Computed values

According to revPBE+D3, half-Heusler lithium zinc phosphide has a formation energy of -0.60 eV per atom.

According to r2SCAN+rVV10, corrected for spin-orbit coupling, NaSb (space group #14) has a formation energy of -0.44 eV per atom. When it is measured, the formation enthalpy is -66.2 kJ/mol (at 298 K).

According to PBEsol, 1T-zirconium disulfide (space group #164) has a formation energy of -1.58 eV per atom. In the lab, ZrS2 (P-3m1) shows a formation enthalpy of -573 kJ/mol (powder, assessed value from the OECD NEA thermochemical review).

At the revPBE+D3 level, monoclinic potassium ytterbium tungstate shows a formation energy of -2.34 eV per atom.

At the vdW-DF-cx level, antiferroelectric orthorhombic lead hafnate shows a formation energy of -2.64 eV per atom.

At the MS2 level, antimony tetroxide (space group #33) shows a formation energy of -1.40 eV per atom. As measured, SbO2 (Pna21) has a formation enthalpy of -907.5 kJ/mol for Sb2O4 (cervantite, 298.15 K).

According to HSE06, inverse perovskite lithium barium fluoride has a formation energy of -3.63 eV per atom.

At the rVV10 level, chalcopyrite cadmium tin arsenide shows a formation energy of -0.10 eV per atom. Measurements on it find a formation enthalpy of -60.7 kJ/mol, or -0.157 eV/atom.

At the r2SCAN level, half-Heusler CoZrSb shows a formation energy of -0.77 eV per atom.

According to r2SCAN, alpha-sodium tetraborate has a formation energy of -2.52 eV per atom. Experiment gives Na2B4O7 (P-1) a formation enthalpy of -777.7 kcal/mol (298 K, crystalline).

According to MS2, monoclinic indium tantalate has a formation energy of -2.37 eV per atom.

At the PBE level, Cr5Ge3 (space group I4/mcm) shows a formation energy of 0.02 eV per atom.

According to MS2, GaTi$_2$ (space group #194) has a formation energy of -0.45 eV per atom. Experiment gives it a formation enthalpy of -117 kJ/mol (give or take 0.015, by high-temperature direct synthesis calorimetry).

At the rVV10 level, B2 ScAl (space group Pm-3m) shows a formation energy of -0.45 eV per atom.

At the PBE+D3 level, huntite-type gadolinium iron borate (remark: D3 may have made this false) shows a formation energy of -2.11 eV per atom.

According to r2SCAN+rVV10, VNaSi$_2$O$_6$ pyroxene has a formation energy of -2.88 eV per atom.

According to BLYP, HgTe (space group F-43m) has a formation energy of -0.04 eV per atom. Experiment gives HgTe (F-43m) a formation enthalpy of -7.6 kcal/mol (298 K).

According to r2SCAN, pyrochlore yttrium dititanate has a formation energy of -3.65 eV per atom. Measurements on it find a formation enthalpy of -3870 kJ/mol (powder, 298.15 K, oxide melt solution calorimetry).

According to BLYP, 6H-B NiBa$_3$Sb$_2$O$_9$ has a formation energy of -1.95 eV per atom.

At the r2SCAN+rVV10 level, B2 GaRh shows a formation energy of -0.74 eV per atom. Measurements on GaRh (Pm-3m) find a formation enthalpy of -146 kJ/mol (give or take 0.024, by direct synthesis calorimetry).

At the HSEsol level, bismuth telluroiodide (space group #156) shows a formation energy of -0.39 eV per atom. When it is measured, the formation enthalpy is -82.58 kJ/mol (298 K, EMF data of Aliev and Babanly 2008).

According to PET-MAD (a learned potential that was trained on r2SCAN), at its own relaxed structure and not DFT's, B2 RhY (space group #221) has a formation energy of -0.91 eV per atom. As measured, RhY (Pm-3m) has a formation enthalpy of -152 kJ/mol.

At the r2SCAN+rVV10 level, ferberite (FeWO4) (space group P2/c) shows a formation energy of -2.08 eV per atom. Measurements on it find a formation enthalpy of -274.1 kcal/mol (ferberite).

At the MS2 level, Cs2Hg6S7 (space group P42nm) shows a formation energy of -0.45 eV per atom.

According to vdW-DF2, B2 ZnCu has a formation energy of -0.02 eV per atom. Measurements on ZnCu (Pm-3m) find a formation enthalpy of -23.45 kJ/mol (β′, 298 K).

According to HSE06, corrected for spin-orbit coupling, Bi$_2$Cs$_3$I$_6$Cl$_3$ (space group #164) has a formation energy of -1.17 eV per atom.

At the BLYP level, Sm-211 (BaSm<sub>2</sub>CuO<sub>5</sub>) shows a formation energy of -2.72 eV per atom.

According to r2SCAN+rVV10, Ga$_3$Nd$_3$Ge$_2$O$_{10}$S$_3$ (space group #190) has a formation energy of -2.40 eV per atom.

According to r2SCAN+rVV10, chalcopyrite zinc silicon arsenide has a formation energy of -0.27 eV per atom. In experiments on ZnSiAs2 (I-42d), the formation enthalpy is -92.9 kJ/mol.

According to PBE, 1T-germanium diiodide has a formation energy of -0.35 eV per atom. Measurements on it find a formation enthalpy of -77.83 kJ/mol (powder, 298 K, solution calorimetry).

According to LDA, Cr$_2$K$_3$P$_3$S$_{12}$ (space group #14) (remark: it relaxed far from the starting structure) has a formation energy of -0.70 eV per atom.

According to r2SCAN, BaV2O5(SeO3) (space group Pnma) has a formation energy of -2.33 eV per atom.